DFT results

At the optB88-vdW level, BaPd6Si4 in P-6m2 shows a density of states within about 0.4 eV of the Fermi level of 0.412 states/eV per atom.
At the r2SCAN+rVV10 level, Pb substituting for Al (next to 4 P) in Al4P3As in Pmm2 (1 in 16) shows a net spin moment of the cell of 0.958 μB and a largest spin moment on one atom of 0.112 μB.
At the mBEEF level, the (0001) surface of Mg3Zr4 in P63/m (9.9 Å film) shows a work function of 4.02 eV.
At the SCAN level, Ca3Mg4La in P4/mmm shows a density of states within about 0.4 eV of the Fermi level of 0.901 states/eV per atom.
At the HSE06 hybrid DFT level, Fr2ThI6 in P-3m1 (remark: doubtful) shows a hole mass (harmonic mean over directions) of 1.203 m_e.
At the EAM (force field) level, Fe2Pt4Ni3 in C2/m shows a bulk modulus of 204 GPa.
According to SOGGA, a (110)-oriented slab of Y2CuGa (≈7 Å thick, Ga → Au substitution at the outermost Ga sites) has a density of states within about 0.2 eV of the Fermi level of 0.824 states/eV per atom.
According to HISS, a Se-for-Si substitution (Se_Si) in stishovite (SiO2) in P4_2/mnm (with 12.5% selenium) has a computed widest gap near the Fermi level of 4.840 eV and a computed gap between filled and empty levels of 4.840 eV. As measured, undoped SiO2 (P42/mnm) has an optical gap of 8.75 eV (single crystal, 290 K, optical absorption threshold).
At the r2SCAN meta-GGA level, the (10-10) surface of Sc3RuPt2 in P-3m1 (15.8 Å film) shows a surface energy of 1.67 J/m².
At the HSE06 hybrid DFT level, a neutral B-on-Si antisite defect (B_Si) in Fe6BSi2 in P31m (periodic cell with 27 atoms) shows a density of states within about 0.4 eV of the Fermi level of 0.252 states/eV per atom, a spin polarisation near the Fermi level of -45.28 %, a net spin moment of the cell of 43.38 μB and a largest spin moment on one atom of 2.791 μB.
At the r2SCAN meta-GGA level, a Ge-for-C substitution (Ge_C) (next to 4 Si) in Ta2TiSi2C5 in P3m1 (1-in-15 replacement) shows a substitution energy of 1.37 eV.
At the vdW-DF3-opt1 level, W2TiMoS8 in P3m1 shows a density of states within about 0.4 eV of the Fermi level of 0.144 states/eV per atom.
According to DFT-LDA, Ni substituting for Zn in chalcopyrite ZnSnAs2 in I-42d (1 in 8) (remark: doubtful: the moment doesn't fit the electron count, so bands are partly filled on this k-mesh) has a net spin moment of the cell of 0.627 μB and a largest spin moment on one atom of 0.261 μB.
According to r2SCAN meta-GGA, the (001) surface of UWC2 in Pnma (11.0 Å film) has a mean distance to the nearest neighbour of 2.135 Å, a distance between the film's outermost nuclei of 10.31 Å and a shortest distance between two atoms of 1.984 Å.
At the AM05 level, Mg4Si4SeO11 in P1 (intermediate defect pair) (remark: doubtful: it includes the strain energy of another functional's geometry) shows an interaction energy of the pair (negative for attraction) of -3.353 eV.
At the HISS level, a 2D sheet of TiS3 in Cmcm (3 layers thick) shows a computed smallest direct gap of 1.389 eV and a hole mass (harmonic mean over directions) of 0.431 m_e. In experiments on bulk TiS3 (P21/m), the band gap is 0.9 eV (77 K, photocurrent spectroscopy).